Computed values

monoclinic NiMo2Si2 (C2/m), -1% [001] uniaxial strain | GGA-PBEsol | density of states within about 0.2 eV of the Fermi level 0.660 states/eV per atom | energy relative to the unstrained cell 0.490 meV/atom | uniaxial stress, positive in tension -0.783 GPa
LuPb (I41/amd), on the lattice of UPb | HSE | density of states within about 0.2 eV of the Fermi level 0.254 states/eV per atom | mean Fermi velocity 5.699 10⁵ m/s
UAu2 (P6/mmm) | HSE (remark: not the ground state; doubtful: it relaxed to a cell whose proportions differ from the given one's by over 8%) | density of states within about 0.2 eV of the Fermi level 0.444 states/eV per atom | spin polarisation near the Fermi level -6.03 % | largest spin moment on one atom 2.208 μB; vs expt.: ordered moment = 1 μB (for U, 2 K, magnetometry and neutron diffraction)
orthorhombic LaNi2Ge (Cmcm) | HSE | density of states within about 0.2 eV of the Fermi level 0.546 states/eV per atom
YHfFe2CGe2 (Cm), at 5 GPa | LDA | density of states within about 0.2 eV of the Fermi level 0.509 states/eV per atom
cubic Ir3Ge (Pm-3m) | HSE | density of states within about 0.2 eV of the Fermi level 0.884 states/eV per atom | mean Fermi velocity 2.703 10⁵ m/s | shear modulus (Hill average) 97.71 GPa | Young's modulus (Hill average) 265.5 GPa | elastic constant C11 368.2 GPa | elastic constant C12 285.4 GPa
tetragonal Gd4BiSbN4 (P4/mmm), in the Gd4BiSbO4 lattice | HISS | density of states within about 0.2 eV of the Fermi level 0.315 states/eV per atom | spin polarisation near the Fermi level 65.28 % | largest spin moment on one atom 6.915 μB
Sr2PtGe (R3m) | TM (remark: doubtful: the cell isn't fully relaxed) | density of states within about 0.2 eV of the Fermi level 0.737 states/eV per atom | mean Fermi velocity 3.163 10⁵ m/s
rhombohedral Y5As (R-3m) | GGA-PBEsol | density of states within about 0.2 eV of the Fermi level 1.265 states/eV per atom | shear modulus (Hill average) 23.30 GPa | Young's modulus (Hill average) 59.45 GPa | elastic constant C11 79.60 GPa | elastic constant C12 31.40 GPa | elastic constant C13 24.44 GPa
rhombohedral Co3Ge2Se2 (R-3m) | rSCAN | density of states within about 0.2 eV of the Fermi level 0.650 states/eV per atom
hexagonal zirconium monotelluride (ZrTe) (P-6m2) | WC | density of states within about 0.2 eV of the Fermi level 0.168 states/eV per atom | mean Fermi velocity 2.631 10⁵ m/s
hexagonal CeV2 (P6/mmm) | AM05 | density of states within about 0.2 eV of the Fermi level 1.810 states/eV per atom | mean Fermi velocity 2.290 10⁵ m/s
tetragonal TiRh4Zn2Ge (P4/mmm), biaxially strained by +2% in the (001) plane, cell otherwise fixed | MGGAC | density of states within about 0.2 eV of the Fermi level 0.334 states/eV per atom
TiMoCN (R3m) | GGA-PBEsol | density of states within about 0.2 eV of the Fermi level 0.388 states/eV per atom | mean Fermi velocity 5.311 10⁵ m/s
tetragonal Mn3Ir (I4/mmm), +2.4% (001) biaxial strain | r²SCAN (remark: doubtful) | density of states within about 0.2 eV of the Fermi level 0.733 states/eV per atom | spin polarisation near the Fermi level -20.35 % | largest spin moment on one atom 3.191 μB; vs expt.: unstrained Mn3Ir (phase not stated): ordered moment = 2.6 μB (for Mn)
tetragonal strontium copper oxychloride (Sr2CuO2Cl2) (I4/mmm), in the Ca2CuO2Cl2 lattice | LAK | density of states within about 0.2 eV of the Fermi level 0.110 states/eV per atom
monoclinic Ba2CaTaO6 (C2/m), -0.5% (001) biaxial strain | r²SCAN | density of states within about 0.2 eV of the Fermi level 0.947 states/eV per atom | energy relative to the unstrained cell 0.520 meV/atom | mean in-plane stress, positive in tension -0.854 GPa
tetragonal Fe2WCSn (P4/mmm), +2% (001) biaxial strain | GGA-PBEsol | density of states within about 0.2 eV of the Fermi level 0.641 states/eV per atom | spin polarisation near the Fermi level -46.33 % | largest spin moment on one atom 1.882 μB | orbital moment of the most magnetic element 0.081 μB | energy relative to the unstrained cell 14.25 meV/atom | mean in-plane stress, positive in tension 8.790 GPa
infinite-layer CaCuO2, strained +1.8% in shear between [001] and [100] | rMS-RPBEl | density of states within about 0.2 eV of the Fermi level 0.176 states/eV per atom | mean Fermi velocity 6.796 10⁵ m/s | energy relative to the unstrained cell 0.412 meV/atom | shear stress 0.607 GPa
orthorhombic Ti5Zn3 (Cmmm) | GGA-PBEsol | density of states within about 0.2 eV of the Fermi level 0.999 states/eV per atom | shear modulus (Hill average) 53.42 GPa | Young's modulus (Hill average) 139.3 GPa | Poisson's ratio (Hill average) 0.303 | longitudinal speed of sound in a polycrystal 5.658 km/s | transverse speed of sound in a polycrystal 3.005 km/s
orthorhombic ZrVW (Imma), ε = +2.4% along [001], all other strain components zero | r²SCAN | density of states within about 0.2 eV of the Fermi level 1.258 states/eV per atom | energy relative to the unstrained cell 7.003 meV/atom | uniaxial stress, positive in tension 5.370 GPa
cubic lanthanum dicarbide (LaC2) (Fm-3m) | rSCAN | density of states within about 0.2 eV of the Fermi level 0.859 states/eV per atom | mean Fermi velocity 5.287 10⁵ m/s
W3Mo4 (Fmm2), at 6 GPa | SCAN | density of states within about 0.2 eV of the Fermi level 0.526 states/eV per atom
trigonal Mn2Ga2Si (P-3m1) | LDA | density of states within about 0.2 eV of the Fermi level 0.746 states/eV per atom | spin polarisation near the Fermi level 6.73 % | largest spin moment on one atom 1.419 μB | magnetocrystalline anisotropy (positive for an easy axis) 0.100 meV/atom | magnetocrystalline anisotropy per volume (positive for an easy axis) 1.202 MJ/m³ | orbital moment of the most magnetic element 0.029 μB
cubic Pt7Cu (Fm-3m), +1% (001) biaxial strain | LDA | density of states within about 0.2 eV of the Fermi level 1.242 states/eV per atom
rhombohedral copper(II) carbodiimide (CuCN2) (R-3m) | GGA-PBEsol | density of states within about 0.2 eV of the Fermi level 0.489 states/eV per atom | mean Fermi velocity 3.885 10⁵ m/s
hexagonal GdGa2 (P6/mmm), +2% [1-100] uniaxial strain | r²SCAN | density of states within about 0.2 eV of the Fermi level 0.363 states/eV per atom | mean Fermi velocity 6.390 10⁵ m/s | spin polarisation near the Fermi level -7.39 % | largest spin moment on one atom 6.874 μB | energy relative to the unstrained cell 4.361 meV/atom | uniaxial stress, positive in tension 3.339 GPa
rhombohedral CuAl2Se4 (R-3m) | HSE06+D3(BJ) (remark: doubtful) | density of states within about 0.2 eV of the Fermi level 0.232 states/eV per atom
hexagonal hafnium digermanide (HfGe2) (P6/mmm) | GGA-PBEsol | density of states within about 0.2 eV of the Fermi level 0.537 states/eV per atom | mean Fermi velocity 6.824 10⁵ m/s | energy relative to the Cmcm structure 542.1 meV/atom
monoclinic Zr2TaS5Te (Cm), -0.5% (001) biaxial strain | rVV10 (remark: doubtful) | density of states within about 0.2 eV of the Fermi level 0.467 states/eV per atom
orthorhombic TiMoPtSi3 (Amm2), ε = +2.4% along [001], all other strain components zero | GGA-PBEsol | density of states within about 0.2 eV of the Fermi level 0.610 states/eV per atom | energy relative to the unstrained cell 4.332 meV/atom | uniaxial stress, positive in tension 4.034 GPa
Os4IrCoSi2 (P-4m2) | HSE | density of states within about 0.2 eV of the Fermi level 0.461 states/eV per atom